InBNP [P3m1, trigonal], at the lattice parameters of GaBNP | PBE0 | calculated band gap: 1.97 eV
NiAg2 [I4/mmm, tetragonal] | MACE-MPA-0 (machine-learned potential) | formation energy: 0.20 eV per atom
MgGeO2 [P4mm] | HSE06@PBE | calculated smallest direct gap: 2.940 eV
Ge3SiC2 [P3m1, trigonal], pressurized to 3 GPa | GFN1-xTB (tight binding) | density of states within about 0.2 eV of the Fermi level: 0.407 states/eV per atom
delta′-niobium nitride [P63/mmc, hexagonal], (0001)-plane biaxial strain: +1.6% | PBEsol | volume: 10.7 Å³ per atom [expt.: unstrained NbN (P63/mmc): volume = 10.55 Å³/atom (diffraction)]
Pt2Ni2GeSi3 [Pm] | PBEsol | density of states within about 0.2 eV of the Fermi level: 0.339 states/eV per atom
Ba3ZrTi2O9 [Pmm2, orthorhombic] | PBEsol | volume: 13.4 Å³ per atom
Pt10PbSnSi2 [Pmmm, orthorhombic], +1.8% shear, axes [100] and [010] | PET-OMAD-S (machine-learned potential) | energy relative to the unstrained cell: 0.832 meV/atom | shear stress: 0.932 GPa
Pb3Zr2TiO9 [Amm2], -3% biaxial strain in the (100) plane | MACE-MPA-0 (machine-learned potential) | volume: 14.0 Å³ per atom
Ge3Si3N8 [P-6, hexagonal], (0001)-plane biaxial strain: +2.4% | HSE06 | calculated band gap: 4.15 eV
rutile MnF2 [P42/mnm], +3.6% biaxial strain in the (001) plane | PW91 (remark: not the ground state) | largest spin moment on one atom: 4.697 μB | energy relative to the unstrained cell: 11.69 meV/atom | mean in-plane stress, positive in tension: 3.777 GPa [expt.: unstrained MnF2 (rutile, P42/mnm): ordered moment = 5 μB (for Mn)]
BaCdBiF [P4/nmm, tetragonal], uniaxial strain ∥ [001]: -2% | PBE | lattice constant a: 4.735 Å | lattice constant c: 9.776 Å | density: 7.238 g/cm³ | mean distance to the nearest neighbour: 2.876 Å | shortest distance from Cd to its first shell of neighbours: 3.034 Å | longest distance from Cd to its first shell of neighbours: 3.348 Å